Q: What does DFT (LDA) give for La2 Mn2 O3 Se2 (I4/mmm, no. 139) (-1% strain applied along the [100] axis)?
A: The largest single-site spin moment (m_max) is 4.473 μ_B.
Experiment gives unstrained La2 Mn2 O3 Se2 (I4/mmm) an ordered moment of 4.15 μB (for Mn, at 6 K, by neutron powder diffraction).

Task: estimate the DFT (LDA) result for F2 Ti1 (Fm-3m, no. 225).
Answer: largest single-site spin moment (m_max) 2.054 μ_B